| crystal | space group | method | cell volume per atom [Å³ per atom] | expt. |
|---|---|---|---|---|
| 3R-RhCuO2 | - | r²SCAN+rVV10 | 11.6 | volume 11.71 Å³/atom (diffraction) |
| Bi2AlNd | Cmcm | r²SCAN+rVV10 | 29.3 | - |
| ZrO(NO3)2 | R-3 | r²SCAN+rVV10 | 14.1 | - |
| Co3ZrO5 | Pc | r²SCAN+U | 11.7 | - |